Simulation summary

molybdenum trisulphide [P21/m, No. 11] by HSE => calculated lowest direct bandgap 1.237 eV
BaCaF4 [R-3m] by GGA-PBEsol => calculated lowest direct bandgap 6.652 eV
Hf8O13 [R-3, No. 148], (10-10) biaxial strain, ε = -1.6% by PBE0@PBE => calculated lowest direct bandgap 1.919 eV
ZnAgF3 [Cmcm, No. 63], 16 GPa by DFT-LDA => calculated lowest direct bandgap 1.190 eV
ordered Cd0.5Zn0.5Te [P3m1, No. 156], (0001) biaxial strain, ε = +0.75% by HSE06@PBE => calculated lowest direct bandgap 1.337 eV
anti-Ruddlesden–Popper Ba4As2O [I4/mmm], +2.4% biaxial strain in the (100) plane, other dimensions held by HSE06@PBE => calculated lowest direct bandgap 1.291 eV
BiLi3Te3 [R3c, No. 161] by PBE0 => calculated lowest direct bandgap 3.204 eV
hexagonal caesium cadmium bromide, uniaxial [0001] strain of -0.5% by GGA-PBEsol => calculated lowest direct bandgap 2.831 eV; vs measured: unstrained CsCdBr3 (P63/mmc): optical gap 4.1 eV (experimental value quoted from earlier work)
α-tungstic oxide [P4/nmm, No. 129], 8 GPa by HSE06@PBE => calculated lowest direct bandgap 2.242 eV; vs measured: WO3 (P21/c) at ambient pressure: smallest direct gap 3.5 eV (direct optical gap, photoelectrochemical)
InCu2ScO4 [C2/m, No. 12], +1.5% axial strain along [001] at fixed cross-section by r²SCAN => calculated lowest direct bandgap 1.577 eV
ordered MoS1.5Te0.5 [P3m1, No. 156], (0001) biaxial strain, ε = -3% by PBE+D3(BJ) => calculated lowest direct bandgap 0.986 eV
hexagonal GST147, (0001) biaxial strain, ε = -1% by PBE0@PBE (remark: doubtful: the step to a band edge, which was taken from another method's bands, may not hold here) => calculated lowest direct bandgap 0.786 eV
ordered Ba0.5Sr0.5O [R-3m, No. 166] by HSEsol => calculated lowest direct bandgap 3.948 eV
TiPb2S6 [P-3m1], -0.75% biaxial strain in the (0001) plane by PBE+D3(BJ) (remark: doubtful: the gap is so narrow that the bands may be crossed or inverted) => calculated lowest direct bandgap 0.398 eV
Pb2HgTeO6 [Fm-3m, No. 225] by HSE => calculated lowest direct bandgap 1.339 eV
zinc(II) selenide by GGA-PBEsol => calculated lowest direct bandgap 1.242 eV; vs measured: band gap 2.7 eV (bulk)
ordered InP0.75As0.25 [Amm2, No. 38] by GGA-PBE (remark: doubtful: the gap is so narrow that the bands may be crossed or inverted) => calculated lowest direct bandgap 0.136 eV
ordered W0.5Mo0.5Se2, sheet by WC => calculated lowest direct bandgap 1.464 eV
Al6GaBN8 [P-42m, No. 111] by WC => calculated lowest direct bandgap 3.180 eV
AlGa2P3 [P3m1, No. 156] by GW (G₀W₀@LDA) => calculated lowest direct bandgap 2.689 eV
Sn2CdPbS4 [C2/m, No. 12], (100) biaxial strain, ε = -2.25% by HSE06@PBE => calculated lowest direct bandgap 0.906 eV
KNaH4N2 [Pm] by PBE0 => calculated lowest direct bandgap 4.228 eV
KF [Fm-3m] by GGA-PBEsol => calculated lowest direct bandgap 6.171 eV; vs measured: band gap 11.0 eV (NaCl structure, approximate value)
ordered In0.75Ga0.25S [P3m1, No. 156], at the lattice parameters of In3GaSe4 by PBE+D3(BJ) => calculated lowest direct bandgap 0.486 eV